Computed values

CdO [Fm-3m] / r2SCAN meta-GGA / bulk modulus: 149 GPa; vs expt.: bulk modulus = 150 GPa (powder, high-pressure X-ray diffraction)
Mo-Ir compound MoIr₇ [Fm-3m, No. 225] / the RPA on formation and cohesion (on r2SCAN's orbitals) / cohesive energy by the RPA: 7.29 eV per atom / formation energy by the RPA: -0.154 eV per atom
Ti-Mn-Al compound Ti₂Mn₄Al₃ [P-3m1, No. 164] / r2SCAN meta-GGA / bulk modulus: 91 GPa
gold indium telluride (AuInTe₂) [I-42d, No. 122], (100) face / r2SCAN+rVV10 (remark: perhaps lowered by a distortion) / surface energy: 0.31 J/m2
Y-Co-Al compound Y₂Co₃Al₉ [Cmcm, No. 63], (310) face, NM calculation / r2SCAN meta-GGA / work function: 3.42 eV
Zr-Ga compound Zr₂Ga [I4/mcm, No. 140], (110) face / r2SCAN meta-GGA / surface energy: 2.00 J/m2
hafnium zirconium nitride (Hf₃ZrN) [Pm, No. 6] / r2SCAN meta-GGA / shear modulus: 80 GPa / Young's modulus: 200 GPa
magnesium vanadium oxide (MgV₂O₅) [Cmcm, No. 63], start: r²SCAN / spin-polarised G0W0 from r2SCAN (with r2SCAN+U's spin-orbit coupling added) / band gap by G0W0 from r2SCAN with spin-orbit coupling: 3.51 eV / splitting of the conduction edge between the spins by G0W0 from r2SCAN with spin-orbit coupling: 0.00 eV / margin from the conduction edge up to the lowest empty d level by G0W0 from r2SCAN with spin-orbit coupling: 0.00 eV
hafnium molybdenum carbide (Hf₄MoC₄) [I4/m, No. 87] / PBEsol+DMFT at 600 K with a fixed double counting, paramagnetic / paramagnet's gap by DMFT: 0.0 eV / mass enhancement by DMFT: 1.08 / electronic heat capacity coefficient γ by DMFT, per formula unit: 9.3 mJ/(mol K²) / largest instantaneous local moment along one axis by DMFT: 1.77 μB / paramagnet's largest lasting local moment along one axis by DMFT: 0.20 μB
manganese zirconium oxide (MnZrO₃) [R3c, No. 161] / r2SCAN+U / volume: 12.2 Å³/atom
LiSr4B3N6 [Im-3m] / HSE06 hybrid DFT / calculated band gap: 3.21 eV
ScAl₂CON(10-11) slab [R-3m, No. 166] / r2SCAN meta-GGA / surface energy: 1.98 J/m2
Nd2Mn3Cu9As7 [P-6], (20-21) surface / r2SCAN meta-GGA / surface energy: 0.89 J/m2
ZnBeSe2 [I-42d] / HSE06 hybrid DFT / calculated least direct gap: 3.61 eV
lithium aluminum titanium oxide (LiAlTiO₄) [P4₃22, No. 95], (211) face / r2SCAN meta-GGA / surface energy: 1.50 J/m2
Ba₄AsBr₅ [Immm, No. 71] / derived from diffusion Monte Carlo on cohesion (with LDA's fixed nodes) and from the RPA on formation and cohesion (on r2SCAN's orbitals) / shortfall of the RPA's cohesive energy: 0.23 eV per atom
tantalum nickel telluride (TaNi₂Te₃) [P2₁/m, No. 11], (10-1) face, NM calculation / r2SCAN+rVV10 / surface energy: 0.19 J/m2
ZrAsTe [Immm, No. 71] / r2SCAN+rVV10 / calculated band gap: 0.00 eV
byströmite (MgSb₂O₆) / r2SCAN meta-GGA / density: 5.99 g/cm³ / energy above competing phases: -139 meV/atom / cohesive energy: 4.60 eV/atom; vs expt.: density = 5.7 g/cm³ (bystromite)
sodium copper phosphide (Na₂CuP) [Cmcm, No. 63] / AFQMC on cohesion (against r2SCAN+rVV10) / correction by AFQMC to the cohesive energy: -0.13 eV per atom
Y4NiMn3O12 [P-1], (11-2) surface / r2SCAN meta-GGA / surface energy: 1.31 J/m2
Hf-Fe-Cu compound Hf₆Fe₅Cu [Immm, No. 71], (011) face / r2SCAN meta-GGA / surface energy: 2.39 J/m2
magnesium titanium oxide (MgTi₂O₄) [Fd-3m, No. 227] / DFT (PBEsol) / bulk modulus: 183 GPa
hafnium molybdenum antimonide (HfMoSb₄) [Cm, No. 8] / HSEsol / net moment: 0.00 μB/atom